First-principles data

| Compound | Symmetry | System | Theory | Remark | Result | experiment |
|---|---|---|---|---|---|---|
| L12 Ag3Au | - | neutral interstitial B atom, supercell of 32 atoms | PBE | - | maximum change in position of a host atom 0.141 Å | - |
| KYF4 | R-3m | (11-20) surface, 8.1 Å film | PBE0 | - | theoretical E_gap 9.0 eV | - |
| B20 cobalt monosilicide(001) slab | No. 198 | thickness t = 6.6 Å | optB86b-vdW | doubtful: it includes the strain energy of another functional's geometry | surface formation energy 2.2 J/m² | - |
| scheelite-type NaO4I | I41/a | (001) surface, 11.7 Å film | SCAN | - | electron affinity 6.1 eV | - |
| CuSeS | No. 31 | - | PBE | - | cell volume per atom 18 Å3/atom | - |
| cubic diamond (carbon) | - | - | GFN1-xTB (tight binding) | - | K_0 530 GPa | bulk modulus 442 GPa (diamond, ultrasonic measurement) |
| NiAl7 | No. 12 | neutral interstitial H atom, 32-atom simulation cell, with respect to the elemental phases | PBEsol | - | defect formation enthalpy ΔH_f 0.5 eV | - |
| Ti4S2Se3Te3 | No. 156 | - | LDA | - | density of states within about 0.4 eV of the Fermi energy 0.749 states/eV per atom | - |
| La2Al3In | Pmm2 | Ge substituting for Al (next to 3 Al), 1 in 12 | PBEsol | - | density of states within about 0.4 eV of the Fermi energy 0.637 states/eV per atom | - |
| Si3C | P3m1 | neutral Si-on-C antisite (site 1 of 3), 36-atom cell | PBEsol | - | density of states within about 0.4 eV of the Fermi energy 0.182 states/eV per atom | - |
| antifluorite lithium telluride(111) slab | - | thickness t = 14.9 Å | HSE06@PBE | - | electron affinity 1.5 eV | - |
| GaAl5P2As4 | No. 8 | neutral As self-interstitial, supercell of 36 atoms | r2SCAN | - | cell spin magnetic moment 1 Bohr magnetons; maximum local spin moment 0.206 Bohr magnetons | - |
| TaNb2Se6 | No. 12 | 2D slab, 1 layer thick | vdW-DF-cx | - | density of states within about 0.2 eV of the Fermi energy 0.639 states/eV per atom | - |
| TiW7(010) slab | No. 65 | thickness t = 4.5 Å | r2SCAN | - | average nearest-neighbour interatomic distance 2.598 Å; slab thickness between the outermost nuclei 2.308 Å; shortest nearest-neighbor distance 2.506 Å | - |
| zincblende boron phosphide | No. 216 | - | PBEsol | - | cell volume per atom 12 Å3/atom | volume 11.68 Å³/atom (diffraction) |
| willemite-II silicon nitride | No. 220 | neutral interstitial H atom, supercell of 28 atoms | PBE | - | theoretical largest energy gap near the Fermi level 3.957 eV; theoretical ε(lowest unoccupied) − ε(highest occupied) 0.000 eV | undoped Si3N4 (amorphous): band gap 5.0 eV (298 K) |
| Si6CSnGe4 | No. 8 | - | r2SCAN | - | density of states within about 0.4 eV of the Fermi energy 0.102 states/eV per atom | - |
| In3GaN4 | P3m1 | neutral N vacancy (site 2 of 4), 32-atom cell | PBE+D3(BJ) | - | theoretical largest energy gap near the Fermi level 0.705 eV; theoretical ε(lowest unoccupied) − ε(highest occupied) 0.000 eV | - |
| Sn3GeSe8 | No. 164 | 2D slab, 1 layer thick | r2SCAN+D3(BJ) | - | electron affinity 5.5 eV | - |
| Na3BiO4 | P2/c | Sn substituting for Bi, 1 in 4 | r2SCAN+rVV10 | doubtful: it includes the strain energy of another functional's geometry | energy of substitution -0.9 eV | - |
| YSc4Al2N7 | Cm | - | PBEsol | - | cell volume per atom 11 Å3/atom | - |
| HfS3 (hafnium trisulfide) | No. 11 | 2D slab, 1 layer thick | GLLB-SC | - | harmonic mean of the directional hole effective masses 0.521 mₑ | - |
| Fe2RuPb(110) slab | No. 225 | thickness t = 6.5 Å | SevenNet-0 (machine-learned potential) | - | surface formation energy 0.8 J/m² | - |
| GaAl2As3 | No. 71 | - | GFN1-xTB (tight binding) | - | Voigt–Reuss–Hill shear modulus 29.51 GPa; Young's modulus E in the Hill approximation 78.97 GPa; Hill-averaged Poisson ratio 0.338 | - |